According to B1WC, SrPtF in R-3m has a theoretical minimum direct band gap of 1.606 eV.
At the r2SCANh level, Cu2Ga2STe3 in C2 shows a theoretical minimum direct band gap of 1.424 eV.
At the M08-HX level, CdAlAsTe in R3m shows a theoretical minimum direct band gap of 3.605 eV.
According to revPBE0, gallium monosulfide in R-3m, #166 (-2% uniaxial deformation along [11-20]) has a theoretical minimum direct band gap of 3.569 eV. As measured, GaS (3-layer polytype, R-3m) has a band gap of 2.55 eV (film, room-temperature photoluminescence).
At the HSE06 hybrid DFT level, CsRbGe<sub>2</sub>F<sub>6</sub> in Pm, #6 (same cell size and shape as CsKGe<sub>2</sub>F<sub>6</sub>) shows a theoretical minimum direct band gap of 4.912 eV.
At the HSE06 hybrid DFT level, TlInCl<sub>3</sub> in R3, #146 (ε<sub>biax</sub> = +1.5% in the (0001) plane) shows a theoretical minimum direct band gap of 3.135 eV.
According to HSE06 hybrid DFT, Cd<sub>5</sub>HgSe<sub>3</sub>Te<sub>3</sub> in P3m1, #156 has a theoretical minimum direct band gap of 0.686 eV and a harmonic average of the effective mass of holes over crystal directions of 0.232 m_e.
According to sX-LDA, In3Al2P5 in Imm2 has a theoretical minimum direct band gap of 1.741 eV. In the lab, In3Al2P5 (alloy, P63mc) shows a band gap of 2.23 eV (nanostructure, 300 K, photoluminescence).
According to B3LYP, ordered PbS<sub>0.25</sub>Se<sub>0.75</sub> in R-3m, #166 has a theoretical minimum direct band gap of 1.126 eV.
According to DD-RSH-CAM, wurtzite BAs in P63mc (at 8 GPa) has a theoretical minimum direct band gap of 3.260 eV. Experimentally, BAs (zinc blende, F-43m) at ambient pressure has a smallest direct gap of 4.12 eV (300 K, spectroscopic ellipsometry).
According to r2SCAN0, In<sub>6</sub>NP<sub>4</sub>As in R3, #146 (ε<sub>biax</sub> = -1% in the (0001) plane) has a theoretical minimum direct band gap of 1.384 eV.
At the HSE06 hybrid DFT level, CdZn4Se3Te2 in R3m shows a theoretical minimum direct band gap of 0.874 eV.
At the GW (G0W0@PBEsol) level, SbN<sub>9</sub> in R-3, #148 (external pressure of 2 GPa) shows a theoretical minimum direct band gap of 4.127 eV.
At the GGA-PBEsol level, BeZn<sub>3</sub>S<sub>4</sub> in Amm2, #38 shows a theoretical minimum direct band gap of 2.607 eV.
At the HSE06 hybrid DFT level, barium dioxide in Cmcm, #63 (-1.2% uniaxial deformation along [010]) shows a theoretical minimum direct band gap of 4.437 eV.
According to GGA-PBEsol, MgCdSTe in P3m1 has a theoretical minimum direct band gap of 0.552 eV.
According to HISS, Ag<sub>2</sub>TaAsO<sub>6</sub> in P-1, #2 has a theoretical minimum direct band gap of 4.261 eV.
According to TASK, β-dialuminium titanium pentaoxide (ε<sub>biax</sub> = -0.75% in the (100) plane) has a theoretical minimum direct band gap of 4.030 eV.
At the RS-DDH level, half-Heusler ZrRhBi ((001) in-plane biaxial strain of +2%, no out-of-plane cell relaxation) shows a theoretical minimum direct band gap of 1.086 eV.
According to HSE06 hybrid DFT, potassium metaniobate in Amm2, #38 (ε<sub>biax</sub> = +0.8% in the (010) plane) has a theoretical minimum direct band gap of 4.340 eV.
According to HSE06 hybrid DFT, InPbI<sub>2</sub>Br in Cm, #8 (same cell size and shape as InSnI<sub>2</sub>Br) has a theoretical minimum direct band gap of 2.142 eV.
According to DD-r2SCANH, ordered Mg<sub>0.4</sub>Cd<sub>0.6</sub>Se in I-4m2, #119 (ε<sub>biax</sub> = -0.5% in the (001) plane) has a theoretical minimum direct band gap of 2.798 eV.
At the HSE06 hybrid DFT level, InGaBP<sub>3</sub> in P3m1, #156 (-1% uniaxial deformation along [0001]) shows a theoretical minimum direct band gap of 0.890 eV.
At the HSE06 hybrid DFT level, Pb2SnSTe2 in P-3m1 shows a theoretical minimum direct band gap of 0.706 eV.
At the DD-RSH-CAM level, orthorhombic stannous sulfide in Pnma, #62 (ε<sub>biax</sub> = +1% in the (100) plane) (remark: doubtful: the result may owe much to the strain of another method's geometry) shows a theoretical minimum direct band gap of 1.649 eV. In the lab, unstrained SnS (alpha-SnS, orthorhombic Pnma) shows a smallest direct gap of 1.3 eV (single crystal, 300 K, spectroscopic ellipsometry).
At the B1WC level, zirconium(IV) molybdate in C2/c, #15 (-1.6% uniaxial deformation along [010]) shows a theoretical minimum direct band gap of 4.369 eV.
At the r2SCAN+rVV10 level, Mg2HgZn5Te8 in P3m1 shows a theoretical minimum direct band gap of 1.126 eV.
According to optB88-vdW, Li<sub>2</sub>TeIBr<sub>5</sub> in Cm, #8 has a theoretical minimum direct band gap of 1.794 eV.
At the HISS level, Si<sub>2</sub>CN<sub>4</sub> in Aea2, #41 shows a theoretical minimum direct band gap of 6.631 eV.
According to HSE12+SOC, Ba<sub>2</sub>ZnSn in Fm-3m, #225 has a theoretical minimum direct band gap of 0.411 eV.
At the HSE06 hybrid DFT level, CdSiCl<sub>6</sub> in R-3, #148 shows a theoretical minimum direct band gap of 3.775 eV and a harmonic average of the effective mass of holes over crystal directions of 1.629 m_e.
At the HISS level, Cd3Zn2STe4 in Cm (-3.6% biaxial strain in the (010) plane, other dimensions held) shows a theoretical minimum direct band gap of 2.305 eV, a strain energy of 30.37 meV atom⁻¹ and a mean in-plane stress σ<sub>∥</sub> (positive = tensile) of -4.842 GPa.